When YNi2B2C (I4/mmm, #139) (+3% biaxial strain parallel to (110), zero out-of-plane strain) is calculated with GGA-PBE, the density of states within about 0.2 eV of the Fermi energy is 0.531 states/eV per atom, the strain energy is 23.85 meV/atom and the average in-plane normal stress (+ tensile, − compressive) is 11.42 GPa. We ran GGA-PBEsol on tetragonal PbTiO3 (uniaxially strained by -0.8% along [110]) and found that its theoretical band-gap energy is 1.66 eV. We ran PET-MAD-S 1.6 (machine-learned potential) on ordered Sn1.5Ge1.5N4 (Pm, #6) (+2% (001) biaxial strain) and found that its mean atomic volume is 14.7 Å^3/atom. We ran SevenNet-l3i5 (machine-learned potential) on KBe2BO3H2 (R32, #155) and found that its mean atomic volume is 12.3 Å^3/atom. We ran MACE-MPA-0 (machine-learned potential) on B2Al3AsSb4 (Imm2, #44) and found that its isotropic shear modulus μ (Hill approximation) is 22.94 GPa, its E_VRH is 61.59 GPa, its ν (Hill average) is 0.342, its Vickers hardness predicted by an empirical model is 3.465 GPa, its polycrystalline longitudinal elastic wave velocity vl is 4.533 km s⁻¹ and its isotropic aggregate VS is 2.221 km s⁻¹. When Mg2HgS2Se (Cm) (on the lattice of Cd2HgS2Se) is calculated with HSE06@PBE, the theoretical direct gap Eg,dir is 2.442 eV. When HfZrGe2O8 (Pmmm) is calculated with GGA-PBE, the direction-averaged hole mass mh (harmonic mean) is 2.082 m0. When anatase HfO2 (I41/amd, #141) is calculated with SCAN, the theoretical band-gap energy is 5.02 eV. In experiments on HfO2 (monoclinic, P21/c), the band gap is 5.7 eV. When ordered Cd0.25Zn0.75S0.5Se0.5 (P3m1, #156) is calculated with GGA-PBE, the elastic tensor component C13 is 35.21 GPa, the elastic tensor component C33 is 113.2 GPa and the elastic tensor component C44 is 20.55 GPa. We ran GGA-PBEsol on CuBi (P63/mmc, #194) (uniaxially strained by +3.6% along [1-100]) and found that its mean atomic volume is 21.0 Å^3/atom. When ordered Si0.5Sn0.5 (R-3m, #166) is calculated with GFN1-xTB (tight binding), the mean atomic volume is 26.5 Å^3/atom. We ran PBE+D3(BJ) on ordered Mo0.5W0.5SSe (P-6m2, #187) and found that its theoretical direct gap Eg,dir is 1.181 eV. Experimentally, Mo0.5W0.5SSe (alloy, P63/mmc) has an optical gap of 1.74 eV (nanostructure, UV-Vis absorbance). When Ga3PBiSb (Cm, #8) is calculated with MACE-MPA-0 (machine-learned potential) (remark: without LO-TO splitting), the highest-frequency Γ mode without LO–TO splitting is 328 1/cm. When WP (P63mc, #186) is calculated with GGA-PBE (remark: doubtful: it includes the strain energy of another functional's geometry), the heat of formation is 0.12 eV atom⁻¹. When MoCoZn2 (P4/mmm, #123) (+4.5% [001]/[110] shear strain) is calculated with MACE-MPA-0 (machine-learned potential), the strain energy is 7.935 meV/atom and the shearing stress is 4.150 GPa. When Lu2Si2O7 (Fd-3m, #227) is calculated with MACE-MPA-0 (machine-learned potential), the bulk modulus B is 224 GPa. When ordered Sn0.25Ge0.75Se0.25Te0.75 (Cm, #8) (+1% (001) biaxial strain) is calculated with AM05, the theoretical direct gap Eg,dir is 0.623 eV. When NaGaSe2 (I4/mcm) is calculated with GGA-PBE, the electron effective mass m* is 0.35 m0. We ran GGA-PBE on InGaNSb (P3m1, #156) (+2% (0001) biaxial strain) and found that its density of states within about 0.2 eV of the Fermi energy is 0.189 states/eV per atom and its average in-plane normal stress (+ tensile, − compressive) is 2.291 GPa. We ran r²SCAN on a 2D slab of TiMoSe2Te2 and found that its heat of formation is -0.64 eV atom⁻¹. When CoNi3Si4 (R3, #146) (+1% (0001) biaxial strain) is calculated with GGA-PBE, the a-axis length is 6.425 Å, the cell length c is 7.657 Å, the volumetric mass density is 6.322 g/cm^3, the mean nearest-neighbour (NN) spacing is 2.362 Å, the shortest Co–neighbor distance in the first coordination shell is 2.308 Å and the first-shell Co bond distance (max.) is 2.419 Å. We ran GGA-PBEsol on a sheet of Sb2OS2 (+4.8% uniaxial strain in its plane, at right angles to a shortest lattice vector) and found that its theoretical band-gap energy is 1.99 eV. When bixbyite In2O3 is calculated with r²SCAN, the mean atomic volume is 13.2 Å^3/atom. As measured, it has a volume of 12.94 Å³/atom (diffraction). When a 2D slab of TaSnS2Se2 (ε_biax = -0.8% in plane) is calculated with revPBE, the density of states within about 0.2 eV of the Fermi energy is 0.396 states/eV per atom.